Relaxed structures from a DFT study of S on O's site in PbZrO3 (Pbam)

They can include metastable forms and reference structures, such as a clean host or a free molecule. Learned potentials proposed many of the starting structures, and made any amorphous part.

A periodic cell (O47Pb16SZr16), relaxed in r2SCAN with forces of up to 0.19 eV/Å left:
80
Lattice="-5.9157 0 8.2202 5.9157 0 8.2202 0 11.8259 0" pbc="T T T"
O 0.339 2.702 1.846
O -0.328 9.112 1.84
S -0.002 5.908 2.242
O -0.001 11.821 2.425
Pb -1.793 4.457 4.03
Pb 1.796 7.358 4.028
Pb 1.183 1.384 4.095
O -1.303 1.805 4.11
O 1.77 3.946 4.119
O -1.768 7.876 4.12
O 1.306 10.016 4.11
Pb -1.18 10.44 4.101
O -2.975 5.923 5.795
O 2.981 5.897 5.795
O 0.002 11.823 5.788
O 0.004 5.915 6.001
Zr 4.374 1.479 6.148
Zr 1.461 4.425 6.125
Zr -1.458 7.396 6.127
Zr -4.371 10.347 6.148
O -2.951 11.823 6.051
O 2.959 11.821 6.052
Zr -1.518 1.463 6.162
Zr 1.523 10.359 6.162
O 0.174 2.842 6.42
O -2.777 3.064 6.405
O 3.146 3.079 6.42
O -3.148 8.738 6.419
O 2.778 8.757 6.41
O -0.176 8.984 6.418
Pb -4.68 1.428 8.144
Pb -1.612 4.422 8.083
Pb 1.616 7.403 8.089
Pb 4.682 10.393 8.145
O -1.117 1.084 8.21
O 4.755 1.153 8.219
Pb 1.257 1.537 8.181
Pb 4.21 4.475 8.234
O -4.026 4.766 8.226
O 1.787 4.763 8.207
O -1.782 7.061 8.207
O 4.03 7.053 8.226
Pb -4.204 7.35 8.237
Pb -1.255 10.285 8.182
O -4.751 10.671 8.218
O 1.118 10.74 8.208
O -2.572 3.051 9.889
O 2.586 8.78 9.885
O 0.286 2.756 10.058
O 3.256 3.195 10.119
O -3.248 8.631 10.116
O -0.276 9.061 10.052
Zr -1.471 1.383 10.265
Zr 4.419 1.485 10.273
Zr -4.184 4.184 10.268
Zr 1.429 4.46 10.269
Zr -1.425 7.363 10.271
Zr 4.188 7.636 10.27
Zr -4.416 10.335 10.274
Zr 1.473 10.437 10.265
O 2.964 0.026 10.38
O -0.003 5.906 10.352
O -2.968 11.803 10.379
O -2.854 5.837 10.727
O 2.852 5.989 10.725
O 0 11.823 10.712
O -1.333 1.847 12.322
O 1.531 4.102 12.347
O -1.526 7.723 12.347
O 1.336 9.975 12.323
Pb 1.15 1.546 12.358
Pb -1.676 4.506 12.43
Pb 1.68 7.319 12.435
Pb -1.147 10.28 12.366
O 0.002 11.824 14.051
O 0.002 5.912 14.342
Zr 1.456 4.424 14.416
Zr -1.454 7.398 14.414
O 0.194 2.813 14.598
O -0.194 9.012 14.598

A periodic cell (O47Pb16SZr16, charge +2), relaxed in r2SCAN with forces of up to 0.19 eV/Å left:
80
Lattice="-5.9157 0 8.2202 5.9157 0 8.2202 0 11.8259 0" pbc="T T T"
O -0.194 9.018 1.843
O 0.328 2.593 1.853
O -0.041 11.753 2.446
S 0.148 5.904 2.485
Pb 1.19 1.337 4.11
O -1.315 1.787 4.104
O 1.864 3.994 4.088
Pb -1.87 4.3 4.142
O -1.791 7.826 4.135
O 1.373 10.05 4.12
Pb -1.186 10.441 4.084
Pb 1.769 7.586 4.357
O -3.014 5.938 5.836
O -0.042 11.766 5.8
O 2.971 0.012 5.99
O 2.877 5.992 5.958
O -2.96 0.015 6.104
Zr 1.456 4.434 6.091
O -0.057 5.86 6.084
Zr -1.47 7.382 6.149
Zr -4.346 10.335 6.125
Zr -1.5 1.47 6.161
Zr 4.399 1.472 6.18
Zr -4.473 4.425 6.222
Zr 1.531 10.409 6.21
O -2.722 3.112 6.276
O 0.222 2.804 6.35
O 3.249 3.163 6.36
O 2.791 8.778 6.373
O -3.105 8.76 6.46
O -0.119 8.922 6.454
Pb -4.653 1.337 8.069
Pb -1.539 4.466 8.05
Pb 1.678 7.391 8.061
Pb -1.239 10.346 8.13
O 4.769 1.123 8.208
O -1.118 1.171 8.219
Pb 1.292 1.61 8.21
O -4.059 4.59 8.233
O 1.75 4.637 8.203
O 4.15 7.121 8.215
Pb 4.72 10.327 8.16
O -4.754 10.676 8.2
O 1.149 10.8 8.22
Pb 4.149 4.474 8.279
O -1.854 6.95 8.261
Pb -4.207 7.434 8.252
O 2.692 8.839 9.889
O -3.092 8.775 9.984
O -0.133 8.967 9.953
O 0.35 2.713 10.118
O 3.236 3.139 10.118
O -2.406 3.241 10.085
Zr -4.232 4.005 10.213
Zr -1.36 7.51 10.242
Zr -1.455 1.407 10.261
Zr 4.404 1.455 10.262
Zr 1.404 4.485 10.269
O -0.137 5.832 10.331
Zr 4.234 7.645 10.251
Zr -4.375 10.36 10.27
Zr 1.49 10.446 10.279
O 2.941 0.029 10.408
O -3.047 0.12 10.36
O -4.091 6.171 10.466
O 2.971 5.941 10.57
O -0.068 11.767 10.714
Pb 1.199 1.589 12.322
O -1.311 1.862 12.335
O 1.582 4.129 12.333
O -1.715 7.569 12.276
O 1.366 9.959 12.317
Pb 1.746 7.323 12.437
Pb -1.655 4.27 12.513
Pb -1.157 10.383 12.474
O -0.015 11.795 14.041
O -0.03 5.857 14.291
Zr -1.412 7.347 14.388
O 0.227 2.773 14.525
O -0.188 8.998 14.511

A periodic cell (O47Pb16SZr16, charge +4), relaxed in r2SCAN with forces of up to 0.20 eV/Å left:
80
Lattice="-5.9157 0 8.2202 5.9157 0 8.2202 0 11.8259 0" pbc="T T T"
O -0.251 9.029 1.724
O 0.219 2.813 1.899
O -0.027 11.776 2.484
S 0.08 6.483 3.607
Pb 1.165 1.517 4.037
Pb -1.205 10.399 3.994
O -1.353 1.796 4.118
O 1.674 4.029 4.087
Pb -1.904 4.246 4.12
O -1.148 7.466 4.051
Pb 2.183 7.734 4.094
O 1.274 9.812 4.089
O 2.827 6.097 5.709
O -0.092 11.713 5.737
O -2.987 5.931 5.756
O -3.072 0.078 5.986
O 2.868 0.059 5.994
Zr 4.351 1.462 6.124
Zr 1.448 4.455 6.095
Zr -4.382 10.318 6.096
Zr -1.553 1.404 6.155
O 2.793 8.74 6.174
Zr 1.481 10.401 6.172
O 3.229 3.225 6.317
Zr -1.544 7.362 6.277
O -3.072 8.766 6.34
O 0.147 2.874 6.447
O -2.765 3.116 6.403
O -0.039 5.881 6.475
O -0.106 8.844 6.526
Pb 1.476 7.336 7.856
Pb -1.403 4.284 8.029
Pb -4.695 1.473 8.122
Pb 4.707 10.387 8.115
O -1.156 1.097 8.189
O 4.721 1.202 8.204
Pb 1.224 1.538 8.215
Pb 4.207 4.302 8.246
O 1.856 4.725 8.193
O 4.279 6.968 8.165
Pb -1.227 10.275 8.195
O -4.744 10.707 8.191
O 1.179 10.703 8.195
O -4.424 4.897 8.251
O -1.887 7.048 8.254
Pb -4.255 7.414 8.358
O 0.146 2.88 9.93
O -2.735 3.074 9.922
O -0.212 8.99 9.962
O 3.145 3.073 10.096
Zr 4.23 7.551 10.069
O 2.725 8.759 10.14
Zr -4.237 4.267 10.218
Zr 1.463 4.417 10.226
Zr -1.38 7.352 10.209
O -3.16 8.736 10.203
Zr -4.419 10.389 10.214
Zr -1.505 1.417 10.251
Zr 4.38 1.451 10.265
Zr 1.485 10.397 10.266
O -3.025 0.045 10.411
O 0.089 5.971 10.439
O 2.999 11.771 10.427
O -0.016 0.012 10.617
O 3.055 5.91 10.644
O -3.103 6.029 10.667
O -1.355 1.863 12.296
O 1.619 4.105 12.31
Pb 1.539 7.163 12.261
O -1.546 7.763 12.293
O 1.227 10.002 12.307
Pb -1.169 10.409 12.318
Pb 1.173 1.503 12.422
Pb -1.694 4.387 12.446
O -0.021 5.888 14.041
O -0.071 11.81 14.042
Zr 1.437 4.442 14.441
Zr -1.356 7.376 14.41
O 0.214 2.794 14.524
O -0.156 8.98 14.623

A periodic cell (O47Pb16SZr16, charge -2), relaxed in r2SCAN with forces of up to 0.15 eV/Å left:
80
Lattice="-5.9157 0 8.2202 5.9157 0 8.2202 0 11.8259 0" pbc="T T T"
O -0.38 9.169 1.802
O 0.3 2.742 1.855
S 0.031 6.022 2.072
Zr 1.465 10.337 2.056
O -0.009 0.01 2.43
Pb -1.782 4.485 3.979
Pb 1.663 7.405 4.019
Pb 1.141 1.392 4.12
O -1.287 1.835 4.125
O 1.716 3.976 4.109
O -1.208 7.763 4.137
O 1.251 9.971 4.126
Pb -1.274 10.294 4.063
O -2.931 5.932 5.795
O 2.929 5.929 5.796
O -0.044 11.783 5.803
O -3.036 0.075 6.015
O 2.902 0.056 6.046
O -0.01 5.834 6.105
Zr -1.432 7.371 6.105
O -3.044 8.828 6.112
Zr -1.527 1.452 6.16
Zr 4.38 1.485 6.176
Zr 1.458 4.396 6.155
Zr -4.399 10.375 6.203
Zr 1.498 10.372 6.166
O 3.235 3.16 6.287
O 0.219 2.772 6.395
O -2.744 3.09 6.407
O 2.823 8.795 6.354
O -0.07 8.911 6.575
Pb 1.631 7.412 7.968
Pb -1.619 4.427 8.094
O -1.138 1.099 8.208
O 4.707 1.279 8.232
Pb -4.697 1.479 8.153
Pb 1.237 1.483 8.245
O 1.787 4.625 8.215
Pb 4.273 4.585 8.244
O -3.999 4.786 8.205
O 4.034 7.006 8.177
O -1.83 7.106 8.224
Pb -1.167 10.257 8.249
Pb 4.579 10.33 8.155
O -4.621 10.67 8.237
O 1.101 10.821 8.211
Pb -4.24 7.319 8.259
O 2.8 9.02 9.3
O -2.658 2.984 9.862
O -0.141 8.949 10.022
O 0.251 2.746 10.098
O -3.279 8.615 10.149
O 3.217 3.156 10.218
Zr -1.481 1.363 10.276
Zr 4.394 1.491 10.286
Zr -4.201 4.208 10.282
Zr 1.425 4.456 10.265
O -0.02 5.876 10.303
Zr -1.44 7.324 10.288
Zr 4.045 7.696 10.303
Zr 1.549 10.314 10.304
O 2.953 0.004 10.425
O -2.971 11.777 10.453
O 2.899 5.959 10.627
O -0.023 11.746 10.593
O -2.835 5.801 10.701
O -1.313 1.786 12.32
O 1.58 4.079 12.34
O -1.532 7.746 12.333
Pb 1.158 1.555 12.358
Pb 1.653 7.669 12.359
O 1.113 10.092 12.376
Pb -1.207 10.365 12.357
Pb -1.692 4.476 12.527
O -0.046 11.822 14.122
Zr 1.483 4.472 14.375
Zr -1.416 7.39 14.38
O 0.276 2.772 14.548
O -0.154 5.721 14.475
O -0.174 8.984 14.728

A periodic cell (O47Pb16SZr16, charge -1, atomic moments summing to 0.6 μB), relaxed in r2SCAN with forces of up to 0.17 eV/Å left:
80
Lattice="-5.9157 0 8.2202 5.9157 0 8.2202 0 11.8259 0" pbc="T T T"
O 0.319 2.723 1.847
O -0.353 9.141 1.807
S 0.018 5.983 2.109
O -0.015 11.823 2.436
Pb -1.78 4.454 4.002
Pb 1.687 7.373 3.998
Pb 1.167 1.416 4.108
O -1.297 1.82 4.111
O 1.736 3.971 4.107
O -1.3 7.794 4.139
O 1.26 9.99 4.117
Pb -1.183 10.41 4.068
O -2.971 5.949 5.764
O 2.931 5.929 5.794
O -0.06 11.771 5.765
O 2.907 0.045 6.03
O -3.013 0.056 6.034
Zr 1.46 4.409 6.143
O -0.015 5.849 6.078
Zr -1.428 7.385 6.12
Zr -1.529 1.463 6.158
Zr 4.38 1.476 6.16
O -3.098 8.769 6.22
Zr -4.384 10.363 6.164
Zr 1.508 10.372 6.161
O 3.219 3.139 6.323
O 0.219 2.778 6.375
O -2.742 3.1 6.394
O 2.812 8.797 6.406
O -0.105 8.941 6.547
Pb 1.626 7.428 8.036
Pb -1.606 4.436 8.094
O -1.124 1.104 8.202
O 4.741 1.205 8.216
Pb -4.677 1.45 8.16
Pb 1.248 1.537 8.217
Pb 4.249 4.562 8.249
O 1.776 4.663 8.207
O -3.994 4.788 8.204
O 4.021 7.036 8.216
O -1.822 7.074 8.221
Pb -4.227 7.328 8.233
Pb -1.22 10.272 8.209
Pb 4.621 10.306 8.174
O -4.682 10.671 8.213
O 1.092 10.831 8.199
O 2.739 8.979 9.576
O -2.63 3.018 9.852
O -0.197 9.003 10.005
O 0.259 2.746 10.085
O -3.261 8.626 10.142
O 3.227 3.164 10.175
Zr -1.497 1.383 10.269
Zr 4.403 1.499 10.266
Zr -4.192 4.208 10.273
Zr 1.423 4.454 10.263
O -0.001 5.904 10.323
Zr -1.434 7.346 10.286
Zr 4.083 7.65 10.35
Zr -4.439 10.327 10.259
Zr 1.479 10.431 10.261
O 2.936 0.048 10.394
O -2.989 11.799 10.408
O 2.897 5.93 10.64
O -0.046 11.785 10.64
O -2.843 5.82 10.716
O -1.329 1.82 12.312
O 1.563 4.091 12.342
O -1.506 7.726 12.345
O 1.252 10.018 12.31
Pb 1.155 1.582 12.354
Pb 1.64 7.478 12.42
Pb -1.172 10.321 12.366
Pb -1.681 4.484 12.511
O -0.042 11.79 14.04
Zr 1.468 4.448 14.397
Zr -1.442 7.386 14.406
O -0.13 5.758 14.471
O 0.266 2.761 14.554
O -0.168 8.979 14.658

A periodic cell (O47Pb16SZr16, charge +1, atomic moments summing to 0.8 μB), relaxed in r2SCAN with forces of up to 0.31 eV/Å left:
80
Lattice="-5.9157 0 8.2202 5.9157 0 8.2202 0 11.8259 0" pbc="T T T"
O 0.306 2.751 1.846
O -0.324 9.104 1.839
O 0.014 0.001 2.434
S 0.048 5.967 2.474
Pb 1.193 1.39 4.101
O -1.313 1.807 4.112
O 1.816 3.928 4.122
Pb -1.856 4.393 4.1
Pb 1.903 7.417 4.053
O -1.816 7.901 4.118
O 1.315 9.957 4.109
Pb -1.198 10.437 4.093
O -2.974 5.908 5.797
O 2.937 5.949 5.764
O 0 11.813 5.77
O 2.942 0.013 6.044
O -0.004 5.911 6.002
Zr 4.383 1.474 6.146
Zr 1.455 4.426 6.114
Zr -1.46 7.399 6.112
Zr -4.376 10.348 6.142
O -2.948 11.815 6.055
Zr -1.515 1.452 6.166
Zr 1.513 10.366 6.17
O 0.188 2.836 6.407
O -2.768 3.071 6.402
O 3.207 3.141 6.432
O -3.179 8.713 6.429
O 2.768 8.749 6.403
O -0.183 8.981 6.416
Pb -4.681 1.427 8.145
Pb -1.612 4.424 8.073
Pb 1.604 7.399 8.072
Pb 4.68 10.398 8.139
O -1.108 1.081 8.211
O 4.761 1.143 8.219
Pb 1.264 1.537 8.191
Pb 4.188 4.426 8.245
O -4.062 4.771 8.23
O 1.797 4.761 8.197
O 4.065 7.04 8.229
O -1.784 7.062 8.199
Pb -4.187 7.382 8.227
Pb -1.263 10.285 8.185
O -4.757 10.671 8.214
O 1.113 10.741 8.208
O -2.569 3.049 9.884
O 2.572 8.776 9.87
O 0.284 2.758 10.061
O 3.227 3.156 10.092
O -3.234 8.647 10.101
O -0.278 9.063 10.058
Zr -1.414 7.363 10.245
Zr -1.472 1.383 10.266
Zr 4.416 1.477 10.274
Zr -4.165 4.176 10.257
Zr 1.432 4.455 10.261
Zr 4.167 7.655 10.256
Zr -4.417 10.341 10.264
Zr 1.471 10.437 10.265
O 2.968 0.014 10.385
O 0.011 5.914 10.357
O -2.964 11.8 10.392
O 0.003 0.001 10.714
O -2.874 5.855 10.695
O 2.907 5.96 10.69
Pb 1.163 1.547 12.347
O -1.335 1.853 12.324
O 1.561 4.096 12.342
O -1.591 7.74 12.336
O 1.338 9.966 12.319
Pb -1.673 4.475 12.43
Pb 1.689 7.333 12.435
Pb -1.161 10.292 12.351
O -0.005 11.82 14.055
O -0.023 5.895 14.309
Zr 1.439 4.421 14.424
Zr -1.441 7.399 14.429
O 0.208 2.798 14.598
O -0.2 9.01 14.586

A periodic cell (O47Pb16SZr16, charge +3, atomic moments summing to 0.8 μB), relaxed in r2SCAN with forces of up to 0.13 eV/Å left:
80
Lattice="-5.9157 0 8.2202 5.9157 0 8.2202 0 11.8259 0" pbc="T T T"
O 0.411 2.51 1.837
O -0.163 8.973 1.835
O 1.419 6.133 2.255
S -0.126 5.703 2.38
O -0.042 11.728 2.462
Pb 1.212 1.334 4.116
O -1.289 1.822 4.104
O 1.845 4.087 4.054
O -1.755 7.833 4.134
O 1.389 10.033 4.134
Pb -1.199 10.449 4.117
Pb -1.919 4.253 4.201
Pb 1.792 7.645 4.327
O -3 5.936 5.818
O -0.024 11.778 5.778
O 2.98 0.008 5.989
O 2.885 5.986 6.033
O -2.922 0 6.084
Zr 1.448 4.446 6.066
O -0.057 5.862 6.065
Zr -1.448 7.396 6.147
Zr -4.331 10.339 6.1
Zr -1.481 1.473 6.17
Zr 4.41 1.462 6.172
Zr 1.543 10.409 6.227
O 0.23 2.805 6.347
O -2.714 3.126 6.255
O 3.232 3.153 6.322
Zr -4.481 4.423 6.264
O 2.802 8.768 6.366
O -3.094 8.754 6.462
O -0.109 8.937 6.462
Pb 1.705 7.362 8.033
Pb -4.635 1.312 8.053
Pb -1.505 4.502 8.07
Pb 4.739 10.312 8.148
Pb -1.226 10.366 8.135
O 4.773 1.129 8.21
O -1.111 1.166 8.22
Pb 1.309 1.628 8.209
Pb 4.118 4.443 8.186
O 1.742 4.611 8.203
O 4.2 7.104 8.239
Pb -4.203 7.507 8.218
O -4.722 10.655 8.206
O 1.131 10.841 8.22
O -4.023 4.641 8.261
O -1.837 6.96 8.269
O 2.712 8.916 9.809
O -0.125 8.998 9.989
O 0.373 2.699 10.133
O -2.389 3.249 10.097
O 3.29 3.19 10.14
O -3.13 8.686 10.059
Zr -4.219 3.966 10.204
Zr -1.329 7.517 10.244
Zr -1.449 1.405 10.264
Zr 4.423 1.468 10.258
Zr 1.413 4.493 10.266
O -0.166 5.798 10.329
Zr 4.185 7.701 10.269
Zr -4.375 10.345 10.284
Zr 1.502 10.478 10.279
O -3.024 0.091 10.367
O 2.927 0.09 10.426
O 2.869 6.027 10.588
O -0.067 11.78 10.734
Pb 1.213 1.587 12.296
O -1.301 1.869 12.336
O 1.597 4.136 12.348
O -1.742 7.511 12.276
O 1.394 9.977 12.307
Pb -1.608 4.269 12.505
Pb 1.718 7.275 12.459
Pb -1.147 10.384 12.464
O -0.002 11.792 14.047
O -0.013 5.86 14.29
Zr -1.401 7.341 14.404
O -0.164 8.987 14.513
O 0.208 2.8 14.56

A periodic cell (O47Pb16SZr16, charge +6), relaxed in r2SCAN with forces of up to 0.24 eV/Å left:
80
Lattice="-5.9157 0 8.2202 5.9157 0 8.2202 0 11.8259 0" pbc="T T T"
O 0.026 2.841 1.855
O -0.186 8.999 2.038
Zr 1.403 10.451 2.078
S 1.588 7.185 2.309
O 0.033 0.005 2.514
O 1.52 4.281 4.041
Pb -1.369 10.427 4.018
O -1.383 1.819 4.13
Pb -1.797 4.361 4.137
O -1.645 7.455 4.08
O 1.636 10.007 4.13
Pb 1.101 1.489 4.268
Pb 1.792 7.843 4.748
O -0.128 11.705 5.733
O -3.177 6.047 6.033
O 2.607 6.21 5.997
O -3.102 0.133 6.075
O 2.791 0.211 6.103
Zr 1.381 4.427 6.106
Zr -1.421 7.367 6.134
O 0.216 8.623 6.143
Zr -4.385 10.372 6.098
Zr -1.568 1.482 6.18
Zr 4.385 1.483 6.164
O 3.253 3.268 6.208
O -0.299 5.623 6.2
Zr 1.496 10.523 6.246
O 0.252 2.707 6.346
O -2.97 8.844 6.295
O -2.695 3.201 6.395
O 2.949 8.913 6.373
Pb -4.247 7.35 7.669
Pb -1.565 4.525 8.032
Pb 4.708 10.403 7.974
Pb -4.69 1.374 8.091
Pb 1.685 7.287 8.135
O -1.152 1.073 8.212
O 4.723 1.101 8.222
O 1.709 4.66 8.19
O 4.27 7.046 8.206
O -4.728 10.603 8.221
O 1.099 10.621 8.236
Pb 1.256 1.605 8.276
Pb 4.144 4.431 8.337
O -4.394 4.724 8.261
O -1.702 7.152 8.257
Pb -1.366 10.457 8.29
O 2.999 2.923 10.04
O 0.132 2.844 10.076
O -2.814 2.93 10.06
O -3.471 8.417 10.133
O 2.646 8.641 10.113
Zr -4.37 4.056 10.2
Zr 4.271 7.557 10.226
O -0.343 9.111 10.164
Zr -1.47 1.392 10.271
Zr 4.343 1.446 10.271
Zr 1.461 4.421 10.278
Zr -1.273 7.382 10.27
Zr 1.488 10.408 10.281
O -2.737 11.533 10.259
O 3.199 5.711 10.404
O 0.131 6.008 10.407
O -3.257 6.075 10.458
O 3.069 11.659 10.481
O 0.07 0.029 10.66
Pb 1.233 1.577 12.295
O -1.319 1.809 12.332
O 1.674 4.109 12.341
Pb 1.747 7.458 12.33
O -1.796 7.648 12.301
O 1.371 9.964 12.318
Pb -1.288 10.353 12.262
Pb -1.692 4.258 12.493
O -0.232 5.659 14.171
O -0.199 11.612 14.189
Zr 1.393 4.376 14.431
Zr -1.371 7.331 14.379
O 0.284 2.644 14.509
O 0.054 8.736 14.539

A periodic cell (O47Pb16SZr16, charge +5, atomic moments summing to 0.8 μB), relaxed in r2SCAN with forces of up to 0.21 eV/Å left:
80
Lattice="-5.9157 0 8.2202 5.9157 0 8.2202 0 11.8259 0" pbc="T T T"
O 0.042 2.876 1.85
O -0.202 9.024 1.85
Zr 1.412 10.476 2.093
O 0.016 0.034 2.459
O -1.393 1.83 4.126
O 1.651 4.241 4.059
Pb -1.807 4.378 4.124
O -1.492 7.508 4.09
O 1.347 10.011 4.127
Pb -1.194 10.341 4.162
Pb 1.124 1.449 4.286
Pb 1.482 7.606 4.78
O -0.095 11.757 5.774
O -3.066 0.077 6.05
O 2.802 0.145 6.017
O -3.011 5.936 6.028
O 2.846 6.01 6.019
Zr 1.415 4.408 6.144
Zr 4.368 1.425 6.173
Zr -1.569 1.462 6.178
O -0.059 5.837 6.173
Zr -1.459 7.383 6.195
O -3.084 8.778 6.214
Zr 1.523 10.425 6.231
O 0.221 2.746 6.338
O 3.228 3.196 6.257
O 2.832 8.807 6.333
O -0.047 8.878 6.3
O -2.734 3.149 6.408
Pb -4.404 7.272 7.545
Pb -1.681 4.513 8.04
Pb -4.736 1.38 8.106
Pb 4.716 10.236 8.133
O -1.153 1.072 8.221
O 4.727 1.113 8.217
O 1.739 4.664 8.214
O 4.267 7.111 8.232
Pb 1.727 7.196 8.181
Pb -1.286 10.372 8.192
O -4.759 10.691 8.209
O 1.108 10.693 8.243
Pb 1.236 1.558 8.261
Pb 4.151 4.396 8.298
O -4.285 4.737 8.266
O -1.726 7.135 8.267
O -2.754 3.013 10.033
O 3.067 2.994 10.025
O 0.156 2.817 10.078
O -0.355 9.124 10.095
Zr -4.355 4.07 10.217
O -3.416 8.476 10.154
O 2.635 8.632 10.161
Zr -1.486 1.385 10.275
Zr 4.338 1.434 10.289
Zr 1.452 4.374 10.287
S -4.307 7.222 10.298
Zr -1.245 7.375 10.265
Zr 4.279 7.551 10.255
Zr 1.484 10.406 10.285
O -2.814 11.61 10.338
O 3.194 5.751 10.45
O 0.199 6.031 10.36
O -3.246 6.102 10.446
O 2.983 11.731 10.46
O 0.039 0.022 10.712
Pb 1.187 1.474 12.348
O -1.389 1.855 12.323
O 1.717 4.139 12.343
Pb 1.725 7.433 12.302
O -1.596 7.632 12.283
O 1.257 9.915 12.313
Pb -1.242 10.294 12.271
Pb -1.76 4.215 12.525
O -0.082 11.766 14.037
O 0.025 5.902 14.267
Zr -1.457 7.344 14.32
Zr 1.499 10.372 14.325
Zr 1.416 4.353 14.403
O 0.198 2.745 14.521
O -0.101 8.899 14.642

A periodic cell (O47Pb16SZr16), relaxed in r2SCAN:
80
Lattice="-5.9157 0 8.2202 5.9157 0 8.2202 0 11.8259 0" pbc="T T T"
O -0.137 9.003 1.803
O 0.164 2.852 1.921
Zr 1.428 4.488 2.076
Zr -1.407 7.399 2.053
O 0.026 5.943 2.244
Zr 1.53 10.309 2.366
O -0.021 11.799 2.599
Pb -1.777 4.413 4.04
Pb 1.151 1.518 4.142
O -1.345 1.892 4.119
O 1.648 4.124 4.127
Pb 1.812 7.281 4.133
O -1.615 7.695 4.1
Pb -1.26 10.412 4.2
O 1.287 9.825 4.273
O -2.932 11.783 5.69
O -2.921 5.868 5.816
O -0.014 11.814 5.787
O 2.98 5.896 5.857
O 0.028 5.915 6.047
O 2.97 11.805 6.011
Zr -1.568 1.448 6.143
Zr 4.397 1.452 6.16
Zr 1.418 4.427 6.173
Zr -1.411 7.361 6.154
Zr 1.544 10.351 6.239
O -3.151 8.713 6.267
O 0.147 2.818 6.406
O -2.813 3.053 6.418
O 3.131 3.064 6.378
O 2.813 8.752 6.489
O -0.181 8.977 6.484
O -1.275 1.117 8.22
O 4.746 1.202 8.221
Pb 1.16 1.541 8.216
Pb -4.646 1.861 8.22
Pb -1.792 4.379 8.216
Pb 4.156 4.368 8.216
O -4.196 4.73 8.22
O 1.786 4.71 8.219
O 4.202 7.009 8.22
O -1.82 7.117 8.219
Pb 1.777 7.393 8.223
Pb -4.18 7.596 8.218
Pb -1.26 10.212 8.22
Pb 4.714 10.277 8.222
O 1.14 10.763 8.219
S -4.461 10.951 8.217
O 2.819 8.76 9.945
O -0.177 8.973 9.95
O 0.153 2.813 10.036
O -2.807 3.059 10.023
O 3.138 3.072 10.066
O -3.146 8.719 10.17
Zr 1.543 10.351 10.2
Zr -1.568 1.449 10.293
Zr 4.396 1.451 10.28
Zr 1.417 4.429 10.265
Zr -1.414 7.363 10.285
O 0.018 5.908 10.392
O 2.965 11.81 10.43
O -2.926 5.874 10.625
O 2.97 5.905 10.58
O -2.937 11.79 10.747
O -0.017 11.814 10.653
O 1.282 9.823 12.164
Pb -1.262 10.413 12.242
Pb 1.149 1.516 12.289
O -1.346 1.89 12.321
O 1.646 4.126 12.312
Pb 1.809 7.277 12.316
O -1.615 7.697 12.34
Pb -1.776 4.413 12.387
O -0.018 11.8 13.839
Zr 1.53 10.309 14.072
O 0.036 5.951 14.197
Zr 1.428 4.486 14.362
Zr -1.406 7.398 14.388
O 0.158 2.857 14.523
O -0.139 9.005 14.637

A periodic cell (O47Pb16SZr16, charge +2), relaxed in r2SCAN with forces of up to 0.32 eV/Å left:
80
Lattice="-5.9157 0 8.2202 5.9157 0 8.2202 0 11.8259 0" pbc="T T T"
O 0.181 2.807 1.706
O -0.085 9.021 1.666
Zr -1.397 7.443 2.031
Zr 1.419 4.556 2.123
O -0.073 5.874 2.249
Zr 1.52 10.332 2.308
O -0.036 11.806 2.602
Pb -1.768 4.455 3.922
Pb 1.178 1.469 4.137
O -1.321 1.944 4.134
O 1.607 4.116 4.108
O -1.676 7.676 4.101
O 1.397 9.85 4.206
Pb -1.33 10.442 4.182
Pb 1.784 7.371 4.352
O -2.863 11.731 5.657
O 0.019 11.825 5.764
O 2.958 5.915 5.896
O 2.977 11.788 5.943
O -2.887 5.789 5.98
O 0.074 5.99 6.042
Zr -1.534 1.427 6.151
Zr 4.378 1.442 6.172
Zr 1.387 4.425 6.179
Zr -1.429 7.386 6.154
Zr 1.518 10.361 6.225
O 3.159 3.121 6.294
O 0.094 2.85 6.434
O 2.777 8.705 6.398
O -0.175 8.99 6.415
O -3.13 8.802 6.492
O -3.001 2.821 6.662
O -1.2 1.032 8.224
O 4.514 1.161 8.223
Pb 1.154 1.541 8.219
Pb -4.529 2.175 8.223
Pb 4.156 4.393 8.22
Pb -1.794 4.501 8.227
O -4.29 4.614 8.222
O 1.746 4.679 8.223
O -1.733 7.089 8.223
O 4.183 7.053 8.223
Pb 1.741 7.347 8.226
Pb -4.159 7.524 8.227
Pb -1.307 10.201 8.224
Pb 4.643 10.373 8.225
O 1.217 10.729 8.223
S -4.447 11.495 8.222
O -3.002 2.82 9.785
O 0.096 2.847 10.011
O 2.784 8.714 10.039
O -3.128 8.801 9.959
O -0.172 8.985 10.027
O 3.162 3.125 10.153
Zr 1.517 10.36 10.222
Zr -1.533 1.426 10.296
Zr 4.376 1.442 10.272
Zr 1.388 4.423 10.266
Zr -1.428 7.383 10.294
O 0.072 5.984 10.404
O -2.883 5.784 10.454
O 2.976 11.79 10.501
O 2.954 5.921 10.553
O 0.016 11.822 10.684
O -2.863 11.731 10.794
Pb 1.784 7.363 12.107
O 1.399 9.849 12.24
Pb 1.178 1.468 12.308
O -1.319 1.946 12.313
O 1.609 4.113 12.338
O -1.672 7.669 12.345
Pb -1.33 10.44 12.264
Pb -1.767 4.457 12.521
O -0.038 11.803 13.841
Zr 1.52 10.33 14.138
O -0.073 5.869 14.195
Zr 1.421 4.553 14.323
Zr -1.395 7.441 14.418
O 0.184 2.803 14.739
O -0.084 9.021 14.779
